Computed values

B19 TiPd / EAM (force field) / volume per atom 17 Å³ per atom [lab value: TiPd (Pm-3m): volume = 16.08 Å³/atom (diffraction)]
AlNi₆Cu (space group P4/mmm) / r2SCAN / volume per atom 11 Å³ per atom
tantalum disulfide (TaS₂) (space group P4₂/mnm) / PBEsol / volume per atom 20 Å³ per atom [lab value: TaS2 (Fmm2): volume = 35.06 Å³/atom (diffraction)]
Tl2TcFCl5 (space group I4mm) / PET-MAD-S 1.6 (machine-learned potential) / volume per atom 25 Å³ per atom
Y2NO (space group R-3m) / r2SCAN / volume per atom 14 Å³ per atom
Sc₃CF₃ (space group R3̄) / r2SCAN+D3(BJ)-ATM / volume per atom 13 Å³ per atom
Nb₃Mo₅ (space group Im3̄m) / PBEsol / volume per atom 16 Å³ per atom
NiPd3Al4Pb4 (space group P-43m) / PET-OMat-S (machine-learned potential) / volume per atom 21 Å³ per atom
Co4SiGe (space group Pmn21) / SevenNet-l3i5 (machine-learned potential) / volume per atom 11 Å³ per atom
MgBeGe₂P₄ (space group I4̄) / PBEsol / volume per atom 20 Å³ per atom
Ga₃Al₂P₃Sb₂ (space group Imm2) / PBEsol / volume per atom 23 Å³ per atom
Sc₂PSe (space group Pmmn) / HSE06 / volume per atom 19 Å³ per atom